When In32BiP31 (space group P-43m) is calculated with r²SCAN+rVV10, the rigidity modulus is 33 GPa and the Young's modulus of elasticity is 86 GPa.
When Ni2Pt3 (space group R-3m) is calculated with r²SCAN, the volume per atom is 13.8 Å³/atom.
We ran r²SCAN on LiSrLa3ZnSb2O12 (space group Pc) and found that its density ρ is 6.56 g/cm³, its E_hull (compound itself excluded from the hull) is 2 meV/atom and its E_coh is 5.50 eV per atom.
When FeCoSi2 (space group P2_1) is calculated with r²SCAN, the formation energy per atom is -0.40 eV per atom.
When a La5ThW2O13Cl5(010) slab (space group P-1) is calculated with r²SCAN+rVV10, the γ_surf is 0.69 J/m2.
When CaY4Mg3Al4Hf4O24 (space group I-4) is calculated with HSE06, the calculated VBM–CBM gap is 6.50 eV.
When a La2Y3Si3C(10-11) slab (space group P6_3/mcm) is calculated with r²SCAN (remark: perhaps lowered by a distortion), the γ_surf is 0.77 J/m2.
When the (100) surface of SiC (space group Pbam) is calculated with r²SCAN, the γ_surf is 3.42 J/m2. As measured, SiC (hexagonal, P63mc) has a mean surface energy of 3 J/m².
When a Mg2ZrSn2Se8(001) slab (space group P2_12_12_1) is calculated with r²SCAN, the γ_surf is 0.21 J/m2.
When rock-salt quicklime (space group Fm-3m) is calculated with r²SCAN, the calculated VBM–CBM gap is 4.20 eV. When CaO (Fm-3m) is measured, the band gap is 6.9 eV (rocksalt).
We ran r²SCAN on Na15CuSi16O16N16 (space group P1) and found that its rigidity modulus is 69 GPa and its Young's modulus of elasticity is 172 GPa.
When NiTi2O5 (space group Cmcm) is calculated with HSE06, the highest magnetic moment on any atom is 1.69 μ_B, the spontaneous magnetization is 0.00 T and the lowest energy among non-FM spin configurations, referenced to FM is -2 meV per magnetic atom.
We ran HSE06 on Mg2SnS4 (space group Cmmm) and found that its calculated VBM–CBM gap is 2.18 eV. As measured, Mg2SnS4 (orthorhombic, Pnma) has a band gap of 2.05 eV (approximate).
When BaNb2O6 (space group C2221) is calculated with HSE06, the calculated VBM–CBM gap is 4.45 eV. As measured, it has a band gap of 3.84 eV (powder, diffuse reflectance).
When a (201) slab of Mg2ScO2(BO3) (space group Pbam) is calculated with G0W0 from r²SCAN, with the vacuum from r²SCAN, the G₀W₀ ionization energy (IE) of the lowest-energy facet is 7.94 eV and the E_vac − E_CBM (G0W0, most stable face) is -0.17 eV.
We ran r²SCAN on a LaBiGa2O6(112) slab (space group Cmc2_1) and found that its γ_surf is 1.16 J/m2.
We ran HSE06 on KTmZrSe4 (space group P-1) (remark: 4f levels left out) and found that its calculated lowest direct bandgap is 1.95 eV.
When La3CuSnS7 (space group P63) is calculated with the study of doping limits (r²SCAN, against HSE06's band edges), the n-type doping limit below the conduction band minimum is 0.79 eV, the p-type pinning energy relative to the VBM is 0.21 eV and the lower of the two doping limits, each measured into the gap from its band edge is 0.21 eV.
When Li2CdGeO4 (space group I-42m) (face: (0 0 1)) is calculated with r²SCAN, the contribution of {001} to the surface area of the equilibrium crystal shape (ECS) is 15 %.
We ran r²SCAN+rVV10 on Mn(SCN)2 (space group C2/m) and found that its formation energy per atom is -0.09 eV per atom.
We ran DD-RSH-CAM with spin-orbit coupling on BiBO3 (space group P213) and found that its calculated VBM–CBM gap is 5.12 eV.
When LaWSbO6 (space group Pna2_1) is calculated with r²SCAN, the formation energy per atom is -2.50 eV per atom.
When strontium monosilicide (space group P2_1/c) is calculated with r²SCAN, the density ρ is 3.49 g/cm³, the E_hull (compound itself excluded from the hull) is 77 meV/atom and the E_coh is 3.70 eV per atom. Experimentally, SrSi (CrB type (CaSi isotype), Cmcm) has a density of 3.47 g/cm³ (single crystal, X-ray density).
When a BiZr9Te17(0001) slab (space group P3m1) (slab: large) is calculated with r²SCAN, the hydrogen adsorption energy calculated with the r²SCAN functional is 0.08 eV, the nitrogen adsorption energy calculated with the r²SCAN functional is -1.03 eV and the hydrogen adsorption energy minus nitrogen adsorption energy with the r2SCAN meta-GGA functional is 1.11 eV.